Cu2PtMn (I4/mmm), +4.5% strain applied along the [110] axis / DFT (PBEsol) / density of states within about 0.2 eV of the Fermi energy: 0.414 states/eV per atom / average vF: 5.810 10⁵ m/s / spin polarization near EF: -16.48 % / maximum local spin moment: 3.697 Bohr magnetons / ΔE vs. the undeformed cell: 12.76 meV/atom / uniaxial stress (tension positive): 6.552 GPa
Ba3SrTa2O9 (P-3m1), +1% biaxial strain in the (0001) plane / HSE12s / theoretical E_gap: 5.09 eV
BeCN2 (I-4m2) / DD-r2SCANH / theoretical minimum direct band gap: 6.711 eV
Ti2W (I4/mmm), -1.5% biaxial strain in the (001) plane / HISS / V/N: 16.6 Å3/atom
Al2GaAs3 (I-4m2), +2% strain applied along the [001] axis / optPBE-vdW / V/N: 24.0 Å3/atom
Mg2CuN2 (C2/m) / hybrid DFT (HSE06) / formation energy from the elements: -0.27 eV atom⁻¹
NaBeAs (P-6m2), on the lattice of NaBeP / PET-OMAD-S (machine-learned potential) / lowest optical phonon frequency at Γ (imaginary shown as negative): 146.2 cm-1
AlCa3 (Pm-3m) / PET-OMat-S (machine-learned potential) / formation energy from the elements: -0.04 eV atom⁻¹
Cd4SSe2Te (P-4m2) / PET-OMat-S (machine-learned potential) (remark: without LO-TO splitting) / ω_max(Γ): 234 cm-1
BiLaLi2Te4 (P2/m) / SCAN / theoretical E_gap: 1.22 eV
GaCo4Y (F-43m), -3% strain applied along the [001] axis / hybrid DFT (HSE06) / net spin moment: 1.19 μB per atom; vs experimental value: unstrained GaCo4Y (alloy, P6/mmm): saturation moment per atom 0.7167 μB (4 K, magnetisation to 9 T)
V2HfN3 (P-6m2) / HSE12s / density of states within about 0.4 eV of the Fermi energy: 0.262 states/eV per atom
ZrBa2Li2S5 (C2/m), biaxial ε∥ = +1%, (001) plane / TASK / theoretical E_gap: 1.99 eV
Zn2SeTe (Pmn21) / DFT (PBEsol) / formation energy from the elements: -0.52 eV atom⁻¹
Pt3HfB (Pm-3m) / mBEEF / formation energy from the elements: -0.48 eV atom⁻¹
Cs3F2Cl (P-3m1) / HSE06+BSE / refractive index at 589 nm including excitonic effects: 1.679